1. TiNbRu4Al2 (R-3m): SevenNet-l3i5 (machine-learned potential) volume 14.6 Å³ per atom
2. rhombohedral ordered K0.5Na0.5I (R-3m): PBEsol (remark: without LO-TO splitting) highest zone-center phonon frequency 151 cm⁻¹
3. WSeTe, Bi at the W position in a sheet, substituted fraction x = 1/12: HSE06 (remark: doubtful) calculated widest gap near the Fermi level 0.640 eV, calculated gap between filled and empty levels 0.640 eV
4. α-germanium selenide, 2D sheet, thickness of 2 layers: LDA ionization potential 4.77 eV [experiment: GeSe (orthorhombic layered, Pnma): ionisation energy 5.48 eV (XPS)]